Compound	Space group	System	Functional	Remark	Result	experiment
Cs1 Sb3 Sn3	Pnma	temperature: 900, bands: hse06, carriers: electrons, doping: 19	perturbation theory (r2SCAN)	-	high-frequency dielectric constant used as input to AMSET 12.3	-
Er1 Ga3	Pm$\bar{3}$m	-	r²SCAN	-	formation energy from the elements -0.55 eV atom⁻¹	formation enthalpy = -206.4 kJ/mol (high-temperature direct synthesis calorimetry)
BiAuO2	P21/m	-	r²SCAN	-	mean atomic volume 17.6 Å³/atom	-
Mg3 O18 Pt5 Sr3 Ti1	C2	temperature: 300	r²SCAN	-	r2SCAN-BTE phonon thermal conductivity at room temperature, maximised over all directions 10.49 W/m·K; Tr(κ$_L$)/3 of the isotopically pure material at room temperature (BTE, r2SCAN functional) 7.89 W/m·K; four-phonon scattering fraction for heat-carrying modes at room temperature from the Boltzmann transport equation with r2SCAN 5.2 %; cutoff MFP giving half of the total lattice thermal conductivity at room temperature by the BTE with the r2SCAN meta-GGA 40.4 nm; phononic thermal conductivity κ$_{ph}$ parallel to the crystallographic a axis at room temperature from the BTE at the r2SCAN level 10.48 W/m·K; component of the lattice thermal conductivity tensor along b at room temperature (DFT-r2SCAN, BTE) 10.08 W/m·K	-
Ga1 Na1 Te2	Cmc2$_1$	-	r2SCAN, of the electrons alone, at long wavelengths	-	optical birefringence 0.194; refr. index 2.540	-
Br5 Cs1 Sn2	I4/mcm	-	r2SCAN+rVV10	-	mass density 4.74 g/cm³; energy of cohesion 3.07 eV atom⁻¹	-
calciborite (CaB$_2$O$_4$)	Pccn	-	r²SCAN	without LO-TO splitting	highest optical phonon frequency at Γ 1458 cm-1	-
La2ScO3	Immm	-	GGA-PBEsol	-	formation energy from the elements -2.94 eV atom⁻¹	-
Al2 Ca1 Mg3 Na2 S8	P1	-	r²SCAN	-	formation energy from the elements -1.60 eV atom⁻¹	-
B1 Hf3 N2 (0 1 0) surface	Immm	-	r²SCAN	-	E$_{vac}$ − E$_F$ 3.11 eV	-
Ac2 O7 Ti2	Cmc2$_1$	-	r²SCAN	-	mean atomic volume 13.3 Å³/atom	-
Be1 Cu3	P4/mmm	-	r²SCAN	-	modulus of rigidity 62 GPa; Young's modulus 165 GPa	-
BeAl2SiN4	Pc	-	r2SCAN, of the electrons alone, at long wavelengths	-	optical birefringence 0.040; refr. index 2.056	-
La2 O10 Se3	C2/c	temperature: 300	Boltzmann equation in PET-MAD, on a structure that the potential relaxed and DFT didn't	-	off-diagonal share of the lattice thermal conductivity at room temperature in an MLIP-based BTE calculation 36.35 %; 4ph share of the total scattering rate of heat-carrying phonons at room temperature (phonon BTE with an ML potential) 20.1 %; MFP below which phonons contribute 50% of κ$_{lat}$ at room temperature (ML potential, BTE) 5.6 nm; κ$_{ph}$(300 K) along a from Boltzmann transport with a machine-learned force field 0.98 W/m·K; MLIP-BTE κ$_l$ ∥ b at room temperature 1.12 W/m·K; lattice thermal conductivity along the c axis at room temperature (BTE, MLIP) 0.83 W/m·K	-
Sb1 Sn4	C2/m	-	r2SCAN, from the Fermi surface	-	average plasma frequency 8.16 eV	-
Al1 Li1 Se2	I$\bar{4}$2d	-	G0W0 with spin-orbit coupling	-	calculated energy gap 4.78 eV	Al1 Li1 Se2 (Pna21): band gap = 3.6 eV (powder, optical band gap)